When CsPSO2 (P21/c) is measured, the volume is 23.69 Å³/atom (diffraction). DFT (LDA) predicts that CsPSO2 in Immm has a cell volume per atom of 22.4 Å³/atom.

Measurements on unstrained CdO (Fm-3m) find a volume of 12.94 Å³/atom (diffraction). r2SCAN-L predicts that CdO in Fm-3m (-0.8% uniaxial strain along [001]) has a cell volume per atom of 13.3 Å³/atom.

As measured, MgTi2O5 (Cmcm) has a volume of 11.37 Å³/atom (diffraction). DFT-PBEsol gives karrooite (MgTi2O5) in Cmcm a cell volume per atom of 11.3 Å³/atom.

DFT-r2SCAN predicts that In<sub>3</sub>P<sub>2</sub>N in No. 119 has a cell volume per atom of 21.9 Å³/atom.

PET-OMat-S (machine-learned potential) gives GaPtZr in No. 194 a cell volume per atom of 17.3 Å³/atom.

r2SCAN-L gives Al<sub>5</sub>P<sub>2</sub>As<sub>2</sub>Bi in No. 160 a cell volume per atom of 23.4 Å³/atom.

DFT-HSE06 gives Pt<sub>2</sub>Hf<sub>3</sub> in No. 164 a cell volume per atom of 21.2 Å³/atom.

PET-OMat-S (machine-learned potential) predicts that YTi2Ir2 in Fmmm has a cell volume per atom of 19.4 Å³/atom.

DFT-r2SCAN gives GaInPAs in No. 31 a cell volume per atom of 24.2 Å³/atom.

rev-vdW-DF2 predicts that GeSb2Te4 in R3m (-1% biaxial strain in the (0001) plane) has a cell volume per atom of 31.3 Å³/atom.

DFT-PBEsol gives Ni3Ag in Pm-3m a cell volume per atom of 11.9 Å³/atom.

PET-OMat-S (machine-learned potential) gives B<sub>5</sub>As<sub>2</sub>Sb<sub>3</sub> in No. 44 a cell volume per atom of 16.6 Å³/atom.

OFR2 gives Pb<sub>4</sub>S<sub>3</sub>Te in No. 38 a cell volume per atom of 27.9 Å³/atom.

DFT-PBEsol predicts that NbTi<sub>3</sub>N<sub>4</sub> in No. 221 has a cell volume per atom of 9.6 Å³/atom.

DFT-r2SCAN predicts that Zn<sub>2</sub>AuLaSi in No. 44 has a cell volume per atom of 19.4 Å³/atom.

In experiments on unstrained PtV (P4/mmm), the volume is 14.08 Å³/atom (diffraction). SCAN gives L10 PtV ((100) in-plane biaxial strain of +1.5%) a cell volume per atom of 13.9 Å³/atom.